First-principles data

Measurements on Pb (phase not stated) find a band gap of 0 eV (a metal, no gap). According to LDA (VWN), diamond-structure lead in Fd-3m, cubic has a calculated band gap of 0.00 eV.

When SnSe2 (P-3m1) is measured, the optical gap is 1.21 eV (300 K, piezoreflectance). At the LDA level, 1T-tin diselenide in P-3m1, trigonal (remark: doubtful: the gap is so narrow that the bands may be crossed or inverted) shows a calculated band gap of 0.14 eV.

Experiment gives SiO2 (P3221) an optical gap of 8.5 eV (the onset of absorption, not the exciton's peak, at 80 K, by optical absorption, on a single crystal). According to HSE03, α-quartz silica (biaxially strained by +1.5% in the (11-20) plane) has a calculated band gap of 7.35 eV.

At the revTPSS level, Pb4 S3 Se1 in Pmmm, orthorhombic shows a calculated band gap of 0.36 eV.

According to vdW-DF2, Cu1 Ir1 Ni1 in P3m1, trigonal has a calculated band gap of 0.00 eV.

According to PBEsol, scandium aluminate in R3m, rhombohedral has a calculated band gap of 4.04 eV.

According to PBEsol, Co1 Mn2 Ni1 P2 in P2_1/m, monoclinic (shear strain of +1.5% between the [001] and [010] directions) has a calculated band gap of 0.00 eV.

As measured, BaMoO4 (I41/a) has an optical gap of 4.47 eV (scheelite, powder, ball-milled 30 min at 850 rpm, crystallite size 27 nm, UV-Vis absorption). According to LDA, scheelite-type barium molybdate has a calculated band gap of 3.93 eV.

As measured, ZnS (sphalerite, F-43m) at ambient pressure has a band gap of 3.6 eV (at Γ). At the GW (G0W0@PBEsol) level, zinc-blende ZnS (1.5 GPa) shows a calculated band gap of 3.17 eV.

In experiments on In0.5Ga1.5O3 (alloy, monoclinic beta-Ga2O3 type (dominant), C2/m), the band gap is 4.55 eV (film). According to HSE06@PBE, Ga3 In1 O6 in Cm, monoclinic has a calculated band gap of 3.21 eV.

According to PBE, Cl1 Cu2 I1 in Pmc2_1, orthorhombic has a calculated band gap of 0.79 eV.

In the lab, CuGaSeTe (I-42d) shows a band gap of 1.4 eV (film, optical transmittance and reflectance). At the PBE+D3(BJ) level, CuGaSeTe in P3m1 shows a calculated band gap of 0.00 eV.

At the HSE06@PBE level, GeSi5N8 in Pm (-2.25% uniaxial strain along [001]) shows a calculated band gap of 5.44 eV.

At the HSE06 level, HfTa2TiO8 in Pm (at 8 GPa) shows a calculated band gap of 0.00 eV.

At the HSEsol level, N2 O1 Ti2 in Cmc2_1, orthorhombic (shear strain of +3.6% between the [100] and [001] directions) (remark: doubtful: the step to a band edge, which was taken from another method's bands, may not hold here) shows a calculated band gap of 3.10 eV.

At the GW (G0W0@PBE) level, lanthanum yttrium oxide in P3m1, trigonal (+1% [11-20] uniaxial strain) shows a calculated band gap of 5.50 eV.

At the PBEsol level, C1 O1 Zr2 in R-3m, rhombohedral shows a calculated band gap of 0.00 eV.

In experiments on unstrained GaN (hexagonal, P63mc), the band gap is 3.4 eV. According to HSE06@PBE, wurtzite gallium nitride in P6_3mc, hexagonal (under biaxial strain of +3.6% in the (11-20) plane, other dimensions fixed) has a calculated band gap of 2.46 eV.

According to GW (G0W0@PBE), Ge2 Mg1 O6 Zn1 in R3, rhombohedral (lattice parameters set to MgZnSn2O6 values) has a calculated band gap of 3.48 eV.

At the mBJ level, In1 O6 Sn2 Ta1 in P4/mmm, tetragonal shows a calculated band gap of 2.54 eV.

According to PBE+D4, H3 Li2 Na1 in P-3m1, trigonal (+2% [11-20] uniaxial strain) has a calculated band gap of 3.72 eV.

In experiments on CuGaTe2 (I-42d), the band gap is 1.23 eV (chalcopyrite). According to PBE0, chalcopyrite CuGaTe2 in I-42d has a calculated band gap of 1.93 eV.

As measured, ZnGeN2 (beta-NaFeO2-type orthorhombic, Pna21) at ambient pressure has a band gap of 3.4 eV (powder, UV-vis diffuse reflectance). According to HSE06, zinc germanium nitride in R3m, rhombohedral (12 GPa) has a calculated band gap of 0.72 eV.

At the PBE level, Cd1 Te3 Zn2 in Cm, monoclinic (Cm-ordered, unlike-pair fraction 50%) shows a calculated band gap of 0.85 eV.

In experiments on NaYbS2 (R-3m), the band gap is 2.7 eV (optical absorption). At the PBEsol level, NaYbS2 in R-3m (remark: doubtful: two programs disagree under PBEsol; 4f levels left out) shows a calculated band gap of 2.18 eV.

At the PBEsol level, In1 P2 Rb1 Sr1 in P-4m2, tetragonal (lattice parameters set to RbCaInP2 values) shows a calculated band gap of 0.62 eV.

At the HSE06@PBE level, Ba1 O6 Pb1 Zr2 in Pmm2, orthorhombic shows a calculated band gap of 4.92 eV.

At the PBEsol level, In2TlGaTe4 in I222 (-3.6% biaxial strain in the (100) plane, other dimensions held) shows a calculated band gap of 0.00 eV.

At the HSEsol level, Bi2 Fe1 O6 Ru1 in R3, rhombohedral (remark: doubtful) shows a calculated band gap of 0.00 eV.

According to HSE06@PBE, Ge1 O8 Si3 in C2/m, monoclinic has a calculated band gap of 6.22 eV.

According to PBE, O6 Sn2 Ti1 Zr1 in Pmm2, orthorhombic has a calculated band gap of 1.60 eV.

At the revPBE level, Fe1 Ni3 in C2/m, monoclinic (biaxially strained by +0.5% in the (001) plane) shows a calculated band gap of 0.00 eV.